Computed values

When orthorhombic Ni$_2$Co [Cmcm, no. 63] is calculated with hybrid DFT (HSE06), the density of electronic states g(E) within roughly 0.2 eV on either side of the Fermi level is 0.357 states/eV per atom, the spin polarisation of the electronic states near the Fermi level is -42.58 % and the maximum site-projected spin moment is 2.216 Bohr magnetons. We ran hybrid DFT (HSE06) on cubic NiTa$_7$ [Im$\bar{3}$m, no. 229] (+2.25% biaxial strain in (110), no Poisson relaxation) and found that its density of electronic states g(E) within roughly 0.2 eV on either side of the Fermi level is 0.957 states/eV per atom, its strain energy is 22.04 meV per atom and its half-trace of the in-plane stress tensor (compression negative) is 8.447 GPa. We ran hybrid DFT (HSE06) on ZrMoSe2Te2 [P-3m1] (remark: doubtful) and found that its density of electronic states g(E) within roughly 0.2 eV on either side of the Fermi level is 0.317 states/eV per atom. We ran DFT (r2SCAN) on tetragonal PbPt$_5$Ge [P4/mmm, no. 123] and found that its density of electronic states g(E) within roughly 0.2 eV on either side of the Fermi level is 0.138 states/eV per atom, its modulus of rigidity (Hill average) is 59.74 GPa, its Hill Young's modulus E$_H$ is 162.5 GPa, its elastic modulus C$_{11}$ is 263.7 GPa, its elastic modulus C$_{12}$ is 185.4 GPa and its elastic modulus C$_{13}$ is 147.9 GPa. When A15 Nb3Sn [Pm-3n] (+2.4% uniaxial strain along [001]) is calculated with DFT (r2SCAN), the density of electronic states g(E) within roughly 0.2 eV on either side of the Fermi level is 1.132 states/eV per atom, the strain energy is 1.021 meV per atom and the longitudinal stress in uniaxial tension (+) or compression (−) is 2.941 GPa. When hexagonal BiPd$_2$Te [P$\bar{6}$m2, no. 187] (uniaxial strain ε = +1.2% along [1$\bar{1}$00]) is calculated with DFT (LDA), the density of electronic states g(E) within roughly 0.2 eV on either side of the Fermi level is 0.525 states/eV per atom and the average Fermi velocity is 5.797 10⁵ m/s. When hexagonal Pd$_5$Co [P$\bar{6}$m2, no. 187] (ε$_{biax}$ = -0.8% in the (0001) plane) is calculated with MVS, the density of electronic states g(E) within roughly 0.2 eV on either side of the Fermi level is 1.104 states/eV per atom, the spin polarisation of the electronic states near the Fermi level is -67.25 % and the maximum site-projected spin moment is 2.237 Bohr magnetons. We ran DFT (PBEsol) on Ni2CuIn5 [Imm2] (at 16 GPa) and found that its density of electronic states g(E) within roughly 0.2 eV on either side of the Fermi level is 0.344 states/eV per atom. We ran DFT (LDA) on tetragonal AlInCo$_2$Ir$_2$Hf$_2$ [P$\bar{4}$m2, no. 115] and found that its density of electronic states g(E) within roughly 0.2 eV on either side of the Fermi level is 0.626 states/eV per atom, its spin polarisation of the electronic states near the Fermi level is -3.59 % and its maximum site-projected spin moment is 0.660 Bohr magnetons. When trigonal AlIn$_2$N$_2$Sb [P$\bar{3}$m1, no. 164] is calculated with SCAN, the density of electronic states g(E) within roughly 0.2 eV on either side of the Fermi level is 0.160 states/eV per atom. When Nb4Zn3 [P6/mmm] is calculated with DFT (PBEsol), the density of electronic states g(E) within roughly 0.2 eV on either side of the Fermi level is 0.545 states/eV per atom, the modulus of rigidity (Hill average) is 100.2 GPa, the Hill Young's modulus E$_H$ is 251.8 GPa, the elastic modulus C$_{11}$ is 313.8 GPa, the elastic modulus C$_{12}$ is 89.00 GPa and the elastic modulus C$_{13}$ is 104.1 GPa. We ran TM on hexagonal ordered Ta$_{0.5}$Nb$_{0.5}$Ir$_3$ [P$\bar{6}$m2, no. 187] (ε$_{biax}$ = +1.5% in the (0001) plane) and found that its density of electronic states g(E) within roughly 0.2 eV on either side of the Fermi level is 0.361 states/eV per atom, its strain energy is 14.83 meV per atom and its half-trace of the in-plane stress tensor (compression negative) is 10.41 GPa. We ran DFT (PBEsol) on rhombohedral MnKBr$_6$ [R$\bar{3}$, no. 148] (fixed KReBr$_6$ cell) and found that its density of electronic states g(E) within roughly 0.2 eV on either side of the Fermi level is 0.928 states/eV per atom, its spin polarisation of the electronic states near the Fermi level is -4.98 % and its maximum site-projected spin moment is 2.907 Bohr magnetons. We ran DFT (PBEsol) on cubic AlFeMnW [F$\bar{4}$3m, no. 216] and found that its density of electronic states g(E) within roughly 0.2 eV on either side of the Fermi level is 0.250 states/eV per atom, its average Fermi velocity is 2.211 10⁵ m/s, its modulus of rigidity (Hill average) is 150.7 GPa, its Hill Young's modulus E$_H$ is 380.2 GPa, its elastic modulus C$_{11}$ is 463.1 GPa and its elastic modulus C$_{12}$ is 167.1 GPa. When C15 Cr$_2$Zr [Fd$\bar{3}$m, no. 227] (ε$_{biax}$ = -1.5% in the (111) plane) is calculated with LAK, the density of electronic states g(E) within roughly 0.2 eV on either side of the Fermi level is 0.573 states/eV per atom. We ran r²SCAN+rVV10 on tetragonal Pt$_3$ReY$_2$Si$_4$ [P$\bar{4}$m2, no. 115] and found that its density of electronic states g(E) within roughly 0.2 eV on either side of the Fermi level is 0.331 states/eV per atom. When cubic CuPt$_6$Cr [Fm$\bar{3}$m, no. 225] is calculated with DFT (LDA), the density of electronic states g(E) within roughly 0.2 eV on either side of the Fermi level is 1.122 states/eV per atom, the spin polarisation of the electronic states near the Fermi level is 21.76 % and the maximum site-projected spin moment is 2.105 Bohr magnetons. We ran DFT (PBEsol) on K2NbCl2Br4 [C2/m] (at 1.5 GPa) and found that its density of electronic states g(E) within roughly 0.2 eV on either side of the Fermi level is 0.887 states/eV per atom. We ran DFT (r2SCAN) on monoclinic ReSnSe$_4$ [P2/m, no. 10] and found that its density of electronic states g(E) within roughly 0.2 eV on either side of the Fermi level is 0.485 states/eV per atom, its spin polarisation of the electronic states near the Fermi level is 5.65 % and its maximum site-projected spin moment is 1.798 Bohr magnetons. We ran DFT (PBEsol) on orthorhombic FeMoHf [Imma, no. 74] and found that its density of electronic states g(E) within roughly 0.2 eV on either side of the Fermi level is 0.935 states/eV per atom. We ran TM on cubic AlFeCo$_2$ [Fm$\bar{3}$m, no. 225] (ε$_{biax}$ = +2.4% in the (110) plane) and found that its density of electronic states g(E) within roughly 0.2 eV on either side of the Fermi level is 0.220 states/eV per atom, its average Fermi velocity is 7.155 10⁵ m/s, its spin polarisation of the electronic states near the Fermi level is 91.22 % and its maximum site-projected spin moment is 2.759 Bohr magnetons. Experimentally, CoFe0.5Al0.5 (Pm-3m) has an ordered moment of 2.68 μB (film, 10 nm, for Fe, 300 K, XMCD sum rules). When cubic MgCa$_3$O [Pm$\bar{3}$m, no. 221] is calculated with r²SCAN+rVV10, the density of electronic states g(E) within roughly 0.2 eV on either side of the Fermi level is 0.503 states/eV per atom. We ran DFT (PBEsol) on awaruite (FeNi$_3$) (ε$_{biax}$ = +1.5% in the (111) plane) and found that its density of electronic states g(E) within roughly 0.2 eV on either side of the Fermi level is 0.738 states/eV per atom, its average Fermi velocity is 3.184 10⁵ m/s, its spin polarisation of the electronic states near the Fermi level is -59.46 %, its maximum site-projected spin moment is 2.855 Bohr magnetons, its strain energy is 6.758 meV per atom and its half-trace of the in-plane stress tensor (compression negative) is 6.503 GPa. Experimentally, unstrained FeNi3 (Pm-3m) has an ordered moment of 2.75 μB (for Fe, neutron diffraction). We ran DFT (PBEsol) on trigonal Hf$_3$ScC$_2$O$_2$ [P3m1, no. 156] and found that its density of electronic states g(E) within roughly 0.2 eV on either side of the Fermi level is 0.279 states/eV per atom.